Simulation summary

Task: estimate the vdW-DF-cx result for Ti<sub>4</sub>SnSiC<sub>2</sub> (No. 187) (+0.5% [11-20] uniaxial strain).
Answer: calculated bandgap 0.0 eV

Q: What does PET-MAD-S 1.6+D3(BJ) (machine-learned potential) give for KBaP (F-43m)?
A: The compression modulus is 27 GPa.

Q: What does GGA-PBEsol give for TiNbPtSi<sub>3</sub> (titanium niobium platinum silicide) (No. 38)?
A: The V/N is 15 A^3/atom.

Q: What does GGA-PBEsol give for MgLu3Rh3Cu2 (Amm2) (+1.6% biaxial strain in the (001) plane)?
A: The electronic density of states near the Fermi level (within about 0.2 eV) is 0.430 states/eV per atom, the energy difference ΔE with respect to the unstrained lattice is 4.036 meV/atom and the avg. in-plane stress (+ = tension) is 2.357 GPa.

Q: What does GGA-PBEsol give for La2CoN3 (Immm)?
A: The V/N is 14 A^3/atom.

Task: estimate the r2SCAN+rVV10 result for Pt<sub>2</sub>Zr<sub>2</sub>MoWS<sub>12</sub> (No. 5).
Answer: net spin moment 0.1 Bohr magnetons per atom

Task: estimate the HSE03 result for Zn<sub>3</sub>SeTe<sub>2</sub> (No. 9).
Answer: calculated bandgap 2.0 eV

Task: estimate the r2SCAN+D3(BJ) result for ZrS5 (Cmcm).
Answer: enthalpy of formation -0.9 eV/atom

Task: estimate the r2SCAN meta-GGA result for Cu<sub>2</sub>ZnSiS<sub>2</sub>Se<sub>2</sub> (No. 42) (8 GPa).
Answer: V/N 18 A^3/atom

Task: estimate the GGA-PBEsol result for CaBF5 (Pmn21).
Answer: calculated lowest direct band-gap energy E<sub>dir</sub> 7.706 eV

Q: What does AM05 give for Ba<sub>2</sub>CaOsO<sub>6</sub> (barium calcium osmium oxide) (No. 87) (remark: not the ground state; doubtful: the smearing may have much effect on the result)?
A: The electronic density of states near the Fermi level (within about 0.2 eV) is 0.648 states/eV per atom, the spin polarization near the Fermi level is 24.60 % and the largest single-site spin moment (m<sub>max</sub>) is 0.488 μB.

Task: estimate the GGA-PBEsol result for rock salt GaTe (No. 225) (6 GPa).
Answer: V/N 22 A^3/atom
When GaTe (C2/m) at ambient pressure is measured, the volume is 29.94 Å³/atom (diffraction).

Task: estimate the HSE06 hybrid DFT result for intermetallic Nb<sub>2</sub>Ru<sub>3</sub>Sn<sub>2</sub> (No. 160) (strained +0.75% in shear between [1-100] and [11-20]).
Answer: calculated lowest direct band-gap energy E<sub>dir</sub> 1.432 eV, energy difference ΔE with respect to the unstrained lattice -0.619 meV/atom and shear stress τ 0.810 GPa

Task: estimate the HSE06 hybrid DFT result for Ba<sub>2</sub>AuO<sub>2</sub>F (No. 166).
Answer: mass density 6.362 g/cm3, average nearest-neighbor distance 2.343 Å, unit-cell parameter a 4.234 Å, c lattice constant 26.36 Å and average Au-site bond length (2 nearest neighbors) 1.999 Å

Task: estimate the GGA-PBEsol result for PbSn<sub>2</sub>HgTe<sub>4</sub> (lead tin mercury telluride) (No. 74) (Imma ordering, 62% unlike pairs).
Answer: V/N 31 A^3/atom

Task: estimate the rev-vdW-DF2 result for IBr<sub>3</sub> (No. 2) (constrained to the ICl<sub>3</sub> lattice) (remark: doubtful).
Answer: average electron effective mass 0.38 m0

Task: estimate the r2SCAN+D3(BJ) result for RuAs<sub>4</sub> (ruthenium arsenide) (No. 20).
Answer: hole eff. mass (directional harmonic avg.) 0.482 m0

Q: What does AM05 give for intermetallic ZrMnPt<sub>2</sub> (No. 119) (↑↑↓)?
A: The calculated bandgap is 0.0 eV.

Q: What does GGA-PBEsol give for In<sub>4</sub>GeS<sub>3</sub> (No. 139)?
A: The V/N is 22 A^3/atom.

Q: What does HSE06 hybrid DFT give for Ta<sub>2</sub>TiSi<sub>2</sub>C<sub>5</sub> (No. 156) (P3m1 ordering, 10% unlike pairs)?
A: The calculated bandgap is 0.0 eV.

Task: estimate the HSE06+D3(BJ) result for Pt<sub>5</sub>S<sub>2</sub>Se<sub>4</sub>Te<sub>4</sub> (No. 156).
Answer: calculated bandgap 0.0 eV

Q: What does DD-r2SCANH give for CsAlAsH (No. 156)?
A: The calculated lowest direct band-gap energy E<sub>dir</sub> is 3.229 eV.

Task: estimate the BEEF-vdW result for Sb<sub>4</sub>S<sub>3</sub>Se<sub>2</sub>Te (No. 156) (-1.5% [1-100] uniaxial strain).
Answer: energy difference ΔE with respect to the unstrained lattice 1.263 meV/atom and uniaxial stress (tension positive) -0.928 GPa

Task: estimate the DFT-LDA result for Hf2Al2C (R-3m).
Answer: enthalpy of formation -0.5 eV/atom